Simulation summary

crystal; symmetry; system; measured; method; remark; result
PdAuZn intermetallic; I4mm; (001) biaxial strain, ε = +0.75%; -; PBEsol; -; calculated band gap 0.0 eV
Mo5RhAl2 intermetallic; P-4m2; -; -; r²SCAN+SOC; -; volume 15 Å³/atom
Sr3MoO6 (strontium molybdenum oxide); C2/m; using the Ba3MoO6 cell parameters; -; LDA; -; calculated band gap 2.1 eV
Ag2Ga2S3Se; R3m; on the lattice of In2Ga2S3Se; -; rVV10; -; calculated band gap 0.0 eV
La2LiZnSi2 (lanthanum lithium zinc silicide); P-6m2; -; -; WC; -; near-Fermi-level density of states (DOS, window half-width ≈ 0.2 eV) 0.641 states/eV per atom
LaGaIn2O6 (lanthanum gallium indium oxide); R-3; -; -; SevenNet-l3i5 (machine-learned potential); -; volume 15 Å³/atom
SrTiF5; C2/c; at 1.5 GPa; -; r2SCAN; without LO-TO splitting; ω_max(Γ) 591 cm-1
ordered SnS0.375Se0.5Te0.125; R3m; -; -; PBEsol; -; heat of formation -0.4 eV atom⁻¹
Mg3ZrTi2Pd6 intermetallic; Immm; -; -; PET-MAD-S 1.6 (machine-learned potential); -; bulk modulus B_0 114 GPa
Hf3Rh6Zn2Ga intermetallic; Immm; pressure: 10 GPa; -; PET-OMAD-S (machine-learned potential); without LO-TO splitting; ω_max(Γ) 225 cm-1
ordered Sc0.5In0.25Ga0.25N; P4mm; -; -; HSE06; -; volume 11 Å³/atom
K2Li2HfTe4 (potassium lithium hafnium telluride); C222; -; -; PBEsol; -; "hole conductivity effective mass (directional harmonic mean) 0.590 m_0; G_VRH 6.26 GPa; Young's modulus (Voigt–Reuss–Hill average) 16.39 GPa; VRH Poisson's ratio 0.310; longitudinal sound velocity v_l (polycrystalline) 2.280 km/s"
SrCN2; C2/m; -; -; PET-OMAD-S (machine-learned potential); -; bulk modulus B_0 60 GPa
MoRu3Al2 intermetallic; P4/mmm; using the MoRu3Si2 cell parameters; -; HSE12s; without LO-TO splitting; ω_max(Γ) 371 cm-1
Pt2CuAl2 intermetallic; P3m1; -; -; PBEsol; -; "elastic constant C33 278.2 GPa; elastic constant C44 17.85 GPa; Drude plasma energy ħω_p averaged over directions 6.151 eV; free-carrier plasma energy in the ab plane 6.868 eV; Drude plasma energy ħω_p along the c axis 4.377 eV; direction-averaged resistivity scaling figure of merit (ρ_0λ) 9.838 10⁻¹⁶ Ω m²"
In3P2Sb; I-4m2; pressure: 3 GPa; In3P2Sb (alloy, F-43m): highest zone-centre phonon 295 cm⁻¹ (film, room-temperature Raman scattering); r2SCAN; without LO-TO splitting; ω_max(Γ) 322 cm-1